DFT results

r2SCAN run on α-quartz SiO2, substitutional Ir impurity at the Si site (Ir_Si), substituted fraction x = 1/9 finished: total spin magnetic moment of the cell = 1 Bohr magnetons, maximum site-projected spin moment = 0.452 Bohr magnetons
r2SCAN run on epsilon-TaN in No. 189, substitutional Na impurity at the Ta site (Na_Ta) (6-fold site), substituted fraction x = 1/18 finished: length of lattice vector a = 5.219 Å, lattice constant c = 2.916 Å, ⟨d_NN⟩ (dopant site, 6-fold coordination) = 2.250 Å, relative change in volume per atom = 0.432 %
r2SCAN run on CsK23Ga24H24 in No. 8 finished: theoretical energy separation between the highest filled and lowest empty states = 0.000 eV
TM run on TaMnB4 in P6/mmm, neutral B vacancy, 48-atom cell finished: electronic density of states near the Fermi level (within about 0.4 eV) = 0.281 states/eV per atom, DOS spin polarization near E_F = -1.99 %, maximum site-projected spin moment = 2.553 Bohr magnetons
mBEEF run on K2Sb2STeSe2 in No. 1 (remark: doubtful: it includes the strain energy of another functional's geometry) finished: formation energy referenced to the P1 phases of K2Sb2SSe3 and K2Sb2STe3 = 2.134 meV per atom
GFN1-xTB (tight binding) run on Ga5NP4 in No. 82 finished: Debye temperature Θ_D from the average sound velocity = 387.0 K
LDA run on Rh2Cu2Zn3(0001) surface in No. 166, 12.0 Å thick film finished: electronic density of states near the Fermi level (within about 0.2 eV) = 0.497 states/eV per atom
r2SCAN run on Ba4CoTaO8 in No. 65, substitutional K impurity at the Ba site (K_Ba) (site 2 of 2), substituted fraction x = 1/12 finished: length of lattice vector a = 5.812 Å, unit cell dimension b = 13.08 Å, lattice constant c = 5.793 Å, ⟨d_NN⟩ (dopant site, 9-fold coordination) = 2.870 Å, relative change in volume per atom = -0.833 %
DD-RSH-CAM run on Ag2CO3 in P21/m, Sb substituting for Ag, 1 in 12 finished: theoretical max. energy gap near E_F = 2.393 eV, theoretical energy separation between the highest filled and lowest empty states = 2.393 eV; vs expt.: undoped Ag2CO3 (monoclinic, P21/m): band gap = 2.36 eV (powder, UV-vis diffuse reflectance)
r2SCAN+D3(BJ) run on double perovskite MgLa2TiO6, substitutional C impurity at the O site (C_O) (site 3 of 3), substituted fraction x = 1/24 finished: total spin magnetic moment of the cell = 2 Bohr magnetons, maximum site-projected spin moment = 1.088 Bohr magnetons
r2SCAN run on Ga2GeO5(001) surface in No. 63, 14.4 Å thick film finished: VBM depth below vacuum = 7.20 eV
r2SCAN run on In2AlGa5P6Sb2 in No. 6 finished: formation energy referenced to the R3m phases of InAl3P3Sb and InGa3P3Sb = 15.39 meV per atom
HSEsol run on BaMg2PtAu(100) surface in No. 107, 8.7 Å thick film finished: theoretical VBM–CBM gap = 0.00 eV
MACE-MPA-0 (machine-learned potential) run on FeCo3Ni3 in R3m finished: volume = 11.1 Å³ per atom
BEEF-vdW run on MgMnAu14 in No. 123 finished: electronic density of states near the Fermi level (within about 0.4 eV) = 0.342 states/eV per atom, DOS spin polarization near E_F = -15.77 %, maximum site-projected spin moment = 4.146 Bohr magnetons
SG4 run on Li2SrSe2 in P-3m1, (11-20) surface, 10.7 Å film finished: VBM depth below vacuum = 4.70 eV
PBEsol run on ZrTiPd in No. 107 finished: bulk modulus B_0 = 143 GPa
HSE06 run on Sc3Co2In4 in No. 174, neutral Co vacancy defect (v_Co) (9-fold site), simulation box of 27 atoms finished: electronic density of states near the Fermi level (within about 0.4 eV) = 0.303 states/eV per atom, DOS spin polarization near E_F = 1.73 %, total spin magnetic moment of the cell = 1.563 Bohr magnetons, maximum site-projected spin moment = 1.380 Bohr magnetons
PBEsol run on Pd14CuBi in No. 38, neutral Bi-on-Pd antisite defect (Bi_Pd) (site 7 of 7), 32-atom simulation cell, with respect to the elemental phases finished: formation energy E_f = -0.57 eV
HSE06 run on Fe2CoNi in R3m, (11-20) surface, 6.2 Å film finished: theoretical VBM–CBM gap = 0.00 eV
AM05 run on HfCoNiSi3 in R3m, Al substituting for Ni, 1 in 4 (remark: doubtful: it includes the strain energy of another functional's geometry) finished: energy of substitution = 0.85 eV
PET-OMat-S+D3(BJ) (machine-learned potential) run on In2Al2BAs5 in No. 8 finished: speed of sound (shear waves, polycrystal) = 2.670 km/s, Debye temperature Θ_D from the average sound velocity = 313.3 K
TASK run on Li9BiSb2(001) surface in No. 71, 13.9 Å thick film finished: theoretical min. direct gap = 2.140 eV
r2SCAN+SOC run on La6Ir2CoAu in No. 146, substitutional Li impurity at the Au site (Li_Au), substituted fraction x = 1/4 finished: energy of substitution = 1.82 eV
PET-OMat-S (machine-learned potential) run on AgZnGa in No. 156 finished: elastic stiffness c11 = 77.09 GPa, elastic stiffness c12 = 86.61 GPa, elastic stiffness c13 = 59.81 GPa, elastic stiffness c33 = 109.3 GPa, elastic stiffness c44 = 13.92 GPa
r2SCAN run on TiBiAl2O6 in No. 146, substitutional Ru impurity at the Ti site (Ru_Ti), substituted fraction x = 1/4 (remark: doubtful) finished: electronic density of states near the Fermi level (within about 0.4 eV) = 0.210 states/eV per atom
r2SCAN run on Mg5SSe4 in No. 44 finished: volume = 25.4 Å³ per atom
r2SCAN run on Rb3LaCl6 in R-3, Ba substituting for La, 1 in 4 finished: theoretical max. energy gap near E_F = 5.253 eV, theoretical energy separation between the highest filled and lowest empty states = 0.000 eV
HSE12s run on Mg2LaY2 in Cmcm, (001) surface, 11.0 Å film (remark: doubtful: it includes the strain energy of another functional's geometry) finished: surface formation energy = 0.92 J/m²
PET-OMat-S (machine-learned potential) run on K4Cu2AsSb in No. 38 finished: volume = 31.0 Å³ per atom
r2SCAN+rVV10 run on NbW3S3Se5 in Pm, N substituting for S (site 2 of 3), 1 in 6 finished: energy of substitution = 1.77 eV
HSE06 run on Hg3STe2(100) surface in No. 119, 6.7 Å thick film finished: electron affinity (EA) = 4.28 eV